DFT results

## rock-salt PbSe(110), 13.2 Å thin film
rSCAN results
remark: doubtful: it includes the strain energy of another functional's geometry
surface energy: 0.35 J/m2

## Co3Pd2, (001) film, about 8 Å thick ({210} on the underlying cubic axes), with Ni for the outermost Pd
PBEsol results
density of states within about 0.2 eV of the Fermi level: 1.368 states/eV per atom
spin polarisation near the Fermi level: -76.89 %
largest spin moment on one atom: 1.869 μB

## ordered Sn0.1Ge0.9 in Cm, monoclinic, neutral germanium vacancy defect (Vac_Ge) (site 6 of 9), 30-atom simulation cell, Sn-rich chemical potentials
MACE-MPA-0 (machine-learned potential) results
defect formation energy: 1.72 eV

## ordered CdSe0.25S0.75 in P-43m, cubic
PBE results
volume: 27.0 Å³/atom

## PdNiGe in P4/nmm, (001) surface, 18.9 Å film
r²SCAN results
remark: doubtful: it includes the strain energy of another functional's geometry
surface energy: 1.19 J/m2

## GaSc2N3(10-10) in P-3m1, trigonal, 8.2 Å thin film
PW91 results
calculated band gap: 0.78 eV

## NiMo, film, in (001) orientation,, film thickness ca. 11 Å, Miller indices {001} in the underlying tetragonal lattice, Nb substitution at the outermost Mo positions
PBE results
net moment: 0.02 μB/atom

## MgZnSSe in P3m1
PBEsol results
volume: 22.5 Å³/atom

## ordered Zr0.5Ti0.5Si in Pmn21, orthorhombic
PET-OMAD-S (machine-learned potential) results
bulk modulus: 142 GPa

## TiCdO3 in Imma, orthorhombic
PBE results
calculated widest gap near the Fermi level: 1.972 eV
calculated gap between filled and empty levels: 1.972 eV
lab value: TiCdO3 (Pnma): band gap 2.8 eV (powder, diffuse reflectance)

## δ-NbN
PBE results
lattice constant a: 4.418 Å
density: 8.234 g/cm³
mean distance to the nearest neighbour: 2.209 Å
mean distance from N to its 6 nearest neighbours: 2.209 Å
lab value: a = 4.393 Å (δ, cubic), density 8.4 g/cm³ (fcc, 298 K)

## Rb2S(010) in Pnma, orthorhombic, 7.6 Å thin film
SCAN results
ionization energy: 2.87 eV

## Pt2Si in Fmmm, neutral Pt vacancy, under +1.2% of biaxial strain in the (110) plane, 24-atom cell
PBEsol results
mean outward shift of the defect site's first shell of neighbours: -0.036 Å
largest shift of a host atom: 0.072 Å

## HgS in P63mc, hexagonal, aluminum-for-mercury substitution (Al_Hg) (site 2 of 3), site fraction 1/18
PBE results
lattice constant a: 4.231 Å
lattice constant c: 20.66 Å
mean distance from the doped site to its 4 nearest neighbours: 2.319 Å
change in volume per atom: -0.805 %

## VS2 in P63/mmc, hexagonal, ultrathin sheet, 4-layer
LDA results
net moment: 0.00 μB/atom

## Ti2TaC3(010) in Immm, orthorhombic, 8.8 Å thin film
PBE results
mean distance to the nearest neighbour: 2.129 Å
distance between the film's outermost nuclei: 6.672 Å
shortest distance between two atoms: 2.052 Å

## Ge2Bi2Se5 in P-3m1, trigonal, ultrathin sheet, 1-layer
rev-vdW-DF2 results
ionization energy: 5.71 eV

## cubic Ag2O(111) in Pn-3m, cubic, 5.6 Å thin film
PBE results
electron affinity: 4.72 eV

## rock-salt CsCl, tellurium-for-chlorine substitution (Te_Cl), site fraction 1/16
PET-OMat-S (machine-learned potential) results
substitution energy: 3.45 eV

## ordered In0.4Ga0.2Al0.4P(010) in Cm, monoclinic, 6.0 Å thin film
HSE06@PBE results
calculated smallest direct gap: 1.529 eV

## MoSiC2(10-10) in P63mc, hexagonal, 13.4 Å thin film
PBEsol results
work function: 4.60 eV

## delta′-Ti2N in I41/amd, (001) surface, 8.8 Å film
r²SCAN results
density of states at the Fermi level: 0.471 states/eV per atom

## rhombohedral LaAlO3 in R-3c
optB88-vdW results
volume: 11.2 Å³/atom
lab value: volume 11.05 Å³/atom (diffraction)

## VCoSi in I-4m2, neutral Co vacancy, under -1% of biaxial strain in the (001) plane (on the ordered crystal's own axes), 24-atom cell, from the pure elements
SevenNet-0 (machine-learned potential) results
defect formation energy: 1.02 eV